Formula	Symmetry	Case	Method	Remark	Maximum zone-center phonon frequency (no LO-TO splitting) [cm-1]	measured
TiW	Pm-3m	(001)-plane biaxial strain: +1%	DFT (PBE)	without LO-TO splitting	239	-
WSiC2	P6_3mc	constrained to the TiSiC2 lattice	MACE-MPA-0 (machine-learned potential)	without LO-TO splitting	620	-
MoZrSe4	P-6m2	(0001)-plane biaxial strain: +2%	rev-vdW-DF2	without LO-TO splitting	293	-
Rb3Sb2Cl9	P321	-	PET-OMAD-S (machine-learned potential)	without LO-TO splitting	294	-
GeS	-	sheet, +0.5% biaxial strain in its plane	DFT (PBE)	without LO-TO splitting	336	-
InGaSbAs	P3m1	-	PET-MAD-S 1.6 (machine-learned potential)	without LO-TO splitting	238	-
NiBr2	-	two-dimensional crystal	SevenNet-0 (machine-learned potential)	without LO-TO splitting	185	-
ordered Zr0.25Ti0.75Se2	Cmmm	-	GFN1-xTB (tight binding)	doubtful: it relaxed to a cell whose proportions differ from the given one's by over 8%; without LO-TO splitting	267	-
Ag2InGaTe4	Fmm2	-	DFT-LDA	without LO-TO splitting	211	-
Na6CS	P-6m2	-	MACE-MPA-0 (machine-learned potential)	without LO-TO splitting	302	-
diamond (C)	-	-	MACE-MPA-0 (machine-learned potential)	without LO-TO splitting	1161	highest zone-centre phonon 1332 cm⁻¹ (diamond, single crystal, T2g, Raman)
In4GaAlAs6	P3m1	-	PET-MAD-S 1.6 (machine-learned potential)	without LO-TO splitting	366	-
ordered Sn0.25Si0.75	P-4m2	+3% biaxial strain in (001), no Poisson relaxation	PET-OMat-S (machine-learned potential)	without LO-TO splitting	410	-
TiHfSiN	R3m	-	PET-MAD-S 1.6 (machine-learned potential)	without LO-TO splitting	558	-
FePd2Pt	Pmmm	-	EAM (force field)	without LO-TO splitting	235	-
half-Heusler TaFeSb	F-43m	-	SevenNet-l3i5 (machine-learned potential)	without LO-TO splitting	207	-
ordered MgSe0.8Te0.2	Imm2	-	PET-OMAD-S (machine-learned potential)	without LO-TO splitting	300	-
pyrite-type MgTe2	-	(111)-plane biaxial strain: -0.75%	DFT (PBE)	without LO-TO splitting	217	-
ordered Sc0.5In0.5N	R-3m	(10-10)-plane biaxial strain: -2%	DFT (PBEsol)	without LO-TO splitting	601	-
Ba2ZrS4	I4/mmm	-0.5% biaxial strain in the (001) plane	DFT-LDA	without LO-TO splitting	402	-
half-Heusler ZrCoBi	-	-	DFT (PBEsol)	without LO-TO splitting	225	-
B2 TiRu	-	uniaxial strain ∥ [001]: +3%	DFT (PBEsol)	without LO-TO splitting	222	-
Hf2Li	I4/mmm	-	DFT-LDA	without LO-TO splitting	382	-
B2 NiMn	-	constrained to the NiAl lattice	DFT (PBEsol)	without LO-TO splitting	261	-
WMo	Cmmm	+1% uniaxial strain along [001]	EAM (force field)	without LO-TO splitting	261	-
Pb4BeS4Se	Cm	-	PET-OMat-S (machine-learned potential)	without LO-TO splitting	549	-
InYSb2N4	Pmm2	-	PET-OMAD-S (machine-learned potential)	without LO-TO splitting	464	-
cubic LuH2	-	-	vdW-DF-cx	without LO-TO splitting	1242	highest zone-centre phonon 1200 cm⁻¹ (powder, Raman spectroscopy)
Zn3GaN	Pm-3m	-	AM05	without LO-TO splitting	458	-
LiFeBiNbO6	Pm	-	CHGNet 0.3.0 (machine-learned potential)	without LO-TO splitting	724	-
ordered Hf0.5Ti0.5S2	P-3m1	uniaxial strain ∥ [0001]: +2.4%	optB88-vdW	without LO-TO splitting	351	-
antiperovskite Cr3GaN	Pm-3m	-2.4% biaxial strain in the (001) plane	DFT (r2SCAN)	without LO-TO splitting	802	-